Task: estimate the DFT-PBEsol result for bct Si [I4/mmm] (at 2 GPa).
Answer: mean atomic volume 21 A^3/atom
When Si (Fd-3m) at ambient pressure is measured, the volume is 20.02 Å³/atom (diffraction).

Task: estimate the DFT-HSE06 result for monoclinic Al4Ga2N3P3 [Cm].
Answer: mean atomic volume 15 A^3/atom

Q: What does MS-PBEl give for tetragonal Ru2CaSb2 [I4/mmm]?
A: The mean atomic volume is 22 A^3/atom.

Q: What does HISS give for orthorhombic Ta2MgO6 [Amm2]?
A: The bulk modulus K is 64 GPa.
Measurements on Ta2MgO6 (P42/mnm) find a bulk modulus of 205.8 GPa (powder, high-pressure synchrotron X-ray diffraction).

Task: estimate the DFT-r2SCAN result for tetragonal BiLuYO2 [I4mm].
Answer: lowest optical phonon frequency at Γ (imaginary shown as negative) 52.44 cm⁻¹

Q: What does r2SCAN-L give for tetragonal PdHf5 [P4/mmm]?
A: The mean atomic volume is 21 A^3/atom.

Q: What does PET-OMAD-S (machine-learned potential) give for cubic BiAuCaSr [F-43m]?
A: The G_H is 20.18 GPa, the Young's modulus E in the Hill approximation is 52.27 GPa, the elastic constant C11 is 83.36 GPa, the elastic constant C12 is 22.02 GPa, the elastic constant C44 is 15.16 GPa and the ν_VRH is 0.295.

Task: estimate the DFT-r2SCAN result for monoclinic Mg3PBr3 [Pm].
Answer: static relative permittivity 6

Task: estimate the DFT (LDA) result for hexagonal BP [P-6m2] (-2% uniaxial strain along [1-100]).
Answer: strain energy 7.594 meV per atom and σ (uniaxial, tension positive) -7.876 GPa

Q: What does DFT-r2SCAN give for tetragonal InK3Br4 [I4/mmm] (+2.4% biaxial strain in the (001) plane)?
A: The a is 6.767 Å, the unit cell dimension c is 13.16 Å, the volumetric mass density is 3.041 g/cm3, the avg. NN distance r_NN is 3.287 Å, the shortest bond length from In to its first coordination sphere is 3.303 Å and the longest In–neighbour distance in the first coordination sphere is 3.383 Å.

Task: estimate the DFT-PBEsol result for orthorhombic HgPt3O6 [Cmmm] (remark: doubtful: the gap is so narrow that the bands may be inverted).
Answer: reciprocal of the direction-averaged inverse hole effective mass 1.098 m0

Task: estimate the rigid-ion Morse (force field) result for Al2GeO5 [Cmcm] (remark: doubtful: it relaxed to a cell whose proportions differ from the given one's by over 8%).
Answer: bulk modulus K 207 GPa

Task: estimate the DFT-HSE06 result for rhombohedral Ag3Na3Sb2 [R-3m] (+2% uniaxial strain along [0001], other dimensions held).
Answer: avg. NN distance r_NN 2.996 Å, shortest bond length from Sb to its first coordination sphere 2.745 Å and longest Sb–neighbour distance in the first coordination sphere 2.745 Å

Task: estimate the DFT-PBEsol result for orthorhombic AgRbCsSb [Ama2] (-1.5% biaxial strain in the (001) plane).
Answer: strain energy 2.039 meV per atom and average in-plane stress (σ_xx + σ_yy)/2 (tensile > 0) -0.577 GPa

Task: estimate the DFT-PBEsol result for rhombohedral ZnAu3Y2 [R-3m].
Answer: near-Fermi-level density of states (DOS, window half-width ≈ 0.2 eV) 0.693 states/eV per atom, G_H 35.49 GPa, Young's modulus E in the Hill approximation 96.09 GPa, elastic constant C11 152.7 GPa, elastic constant C12 82.88 GPa and elastic constant C13 83.99 GPa

Task: estimate the PET-OMAD-S (machine-learned potential) result for cubic BiAuBa2 [Fm-3m].
Answer: aggregate compressional wave velocity V_P 2.535 km/s, polycrystalline shear wave velocity 1.351 km/s and Θ_D (elastic) 137.7 K

Q: What does DFT-PBEsol give for cubic IrVSi [F-43m]?
A: The calculated band gap is 0.2 eV.

Q: What does DFT-PBEsol give for orthorhombic Ag2SrGeS4 [I222]?
A: The Θ_D (elastic) is 231.7 K.

Task: estimate the DFT-r2SCAN result for HfPdGe [F-43m].
Answer: reciprocal of the direction-averaged inverse hole effective mass 0.400 m0

Task: estimate the PBEsol0+SOC result for monoclinic Sc2Cu2STe3 [C2].
Answer: calculated minimum direct band gap 1.531 eV

Task: estimate the optB88-vdW result for PtSn4 [Ccce] (remark: doubtful: it includes the strain energy of another functional's geometry).
Answer: E_f -0.3 eV per atom

Task: estimate the r2SCAN+rVV10 result for SrPbCu2O2Te2 [P3m1].
Answer: volumetric mass density 6.692 g/cm3, avg. NN distance r_NN 2.191 Å, a 3.924 Å, unit cell dimension c 13.20 Å and average of the 3 shortest interatomic distances from the Te site 2.555 Å

Q: What does DFT-r2SCAN give for cubic AlPdPtMg [F-43m]?
A: The electron-phonon resistivity at 300 K is 7 μΩ-cm.

Task: estimate the DFT-HSE06 result for V2Sn [I4/mmm] (+1% biaxial strain in the (100) plane).
Answer: calculated band gap 0.0 eV